PBE+D3(BJ) predicts that NbPtSe4 in P2/m has a density of 7.816 g/cm³, a mean distance to the nearest neighbour of 2.553 Å, a lattice constant a of 5.661 Å, a lattice constant b of 3.628 Å, a lattice constant c of 6.247 Å and a β of the conventional cell of 90.78 °.
DFT-PBE predicts that cubic CoEu3O4 in Pm-3m has a density of 8.110 g/cm³, a mean distance to the nearest neighbour of 2.456 Å, a lattice constant a of 4.912 Å and a mean distance from the Co site to its 6 nearest neighbours of 2.456 Å.
SevenNet-l3i5 (machine-learned potential) predicts that orthorhombic Ni2CoB3 in Amm2 has a volume of 8.0 Å³/atom.
PET-OMat-S (machine-learned potential) gives cubic Ge3As4 in P-43m a bulk modulus of 42 GPa.
DFT-PBEsol predicts that Al2NP in P3m1 (-1% biaxial strain in the (0001) plane) has an energy relative to the unstrained cell of 2.013 meV/atom and a mean in-plane stress, positive in tension of -2.014 GPa.
DFT (LDA) predicts that orthorhombic AlGa3InAs5 in Imm2 (20% unlike-species pairs, Imm2 ordering) has a theoretical band gap of 0.30 eV.
GFN1-xTB (tight binding) predicts that Mo4S7Se in P3m1 (-3% biaxial strain in the (0001) plane) (remark: doubtful: it relaxed to a cell whose proportions differ from the given one's by over 8%) has a volume of 17.3 Å³/atom.
revPBE predicts that rhombohedral NbTaLi2O6 in R3 has a theoretical band gap of 4.15 eV.
DFT-PBE gives trigonal YScO3 in P3m1 (remark: without LO-TO splitting) a highest zone-center phonon frequency of 543 cm-1.
DFT (LDA) gives CuCr2S4 in P2/m (remark: doubtful: it includes the strain energy of another functional's geometry) an energy relative to the Fd-3m structure of 108.1 meV/atom.
DFT-PBEsol gives rhombohedral Mg5S3Se2 in R3m a density of 2.607 g/cm³, a mean distance to the nearest neighbour of 2.475 Å, a lattice constant a of 4.072 Å, a lattice constant c of 49.97 Å and a mean distance from the Mg site to its 4 nearest neighbours of 2.496 Å.
DFT (r2SCAN) gives trigonal CuCo2W in P3m1 (remark: doubtful: it includes the strain energy of another functional's geometry) a formation energy of 0.34 eV/atom.
DFT-PBE gives InGaAl2O6 in R3 (remark: doubtful) a hole mass (harmonic mean over directions) of 1.671 m_e.
SevenNet-0 (machine-learned potential) predicts that monoclinic AlIn2Cu3O6 in C2/m (12 GPa) has a volume of 11.8 Å³/atom.
PET-OMAD-S (machine-learned potential) predicts that trigonal AlGa7As8 in P3m1 has a formation energy of -0.32 eV/atom.
DFT-PBEsol predicts that hexagonal barium silicide in P6/mmm (1.5 GPa) has a change in volume of -2.345 %.
GLLB-SC predicts that trigonal ScGe2SbS5 in P3m1 has a mean electron effective mass of 0.75 m_e.
PET-OMat-S (machine-learned potential) gives rhombohedral indium gallium zinc oxide in R3m (-1.2% (0001) biaxial strain) an energy relative to the unstrained cell of 2.831 meV/atom and a mean in-plane stress, positive in tension of -3.141 GPa.
revPBE gives hexagonal Pt4SiGe in P-6m2 (keeping the Ni4SiGe lattice) a density of states within about 0.2 eV of the Fermi level of 0.360 states/eV per atom.
DFT (r2SCAN) gives a sheet of WMo3O12 (-1% biaxial strain in its plane) a mean distance to the nearest neighbour of 1.765 Å, a height between the outermost atoms of 6.401 Å, a shortest distance from Mo to its first shell of neighbours of 1.666 Å and a longest distance from Mo to its first shell of neighbours of 2.081 Å.
DFT-PBE predicts that tetrataenite (FeNi) (uniaxially strained by +1% along [100]) has a net magnetic moment of 1.64 μB/atom. When unstrained FeNi (alloy, Fm-3m) is measured, the saturation moment per atom is 1.64 μB (magnetic induction).
PET-OMat-S (machine-learned potential) predicts that half-Heusler FeTaSb in F-43m has a formation energy of -0.28 eV/atom.
DFT (LDA) gives triclinic PtZrS4 in P-1 a hole mass (harmonic mean over directions) of 0.801 m_e.
PET-MAD-S 1.6 (machine-learned potential) gives rhombohedral HfVSiN in R3m a formation energy of -0.87 eV/atom.